First-principles data

HSE06@PBE run on Ruddlesden-Popper Sr2ZrO4 [I4/mmm], -1.5% biaxial strain in the (001) plane finished: theoretical lowest direct bandgap = 5.450 eV
DFT-r2SCAN run on YScGaN3 [P3m1] finished: theoretical lowest direct bandgap = 2.265 eV
vdW-DF run on hafnium orthosilicate [Cmmm] finished: theoretical lowest direct bandgap = 1.893 eV
DFT-PBE run on MoWO₆ [P4/n], +1% biaxial strain in the (001) plane finished: theoretical lowest direct bandgap = 0.263 eV
r2SCAN+D3(BJ)-ATM run on wurtzite zinc(II) oxide [P6₃mc], -2% uniaxial strain along [1-100] finished: theoretical lowest direct bandgap = 1.213 eV; vs measured: unstrained ZnO (P63mc): band gap 3.37 eV (powder, 10 K, photoluminescence)
PBE0 run on SnPtTi [F-43m], on the lattice of TiPtGe finished: theoretical lowest direct bandgap = 3.176 eV
B3LYP run on wurtzite gallium antimonide [P6₃mc] finished: theoretical lowest direct bandgap = 1.156 eV; vs measured: GaSb (P63mc): band gap 0.84 eV (nanostructure, monochromated valence EELS onset)
GW (G0W0 from PBE) run on 2H-CuScO2 [P63/mmc] finished: theoretical lowest direct bandgap = 3.448 eV; vs measured: CuScO2 (3-layer polytype, R-3m): optical gap 3.88 eV (powder, UV-vis absorption spectra)
DFT-HSE06 run on cubic PTO [Pm-3m], started as Pmmm finished: theoretical lowest direct bandgap = 2.757 eV
DFT (LDA) run on tin(IV) chloride [P2/c] finished: theoretical lowest direct bandgap = 2.079 eV
DFT-HSE06 run on NaCl-type rubidium hydride, -3% biaxial strain in the (001) plane, other dimensions held finished: theoretical lowest direct bandgap = 3.882 eV; vs measured: unstrained RbH (Fm-3m): band gap 4.91 eV (powder, optical transmission)
r2SCAN+D3(BJ) run on AlGa₂N₃ [Immm], +1% uniaxial strain along [001], other dimensions held finished: theoretical lowest direct bandgap = 1.868 eV; vs measured: AlGa2N3 (alloy, P63mc): band gap 4.09 eV (film, photoluminescence peak)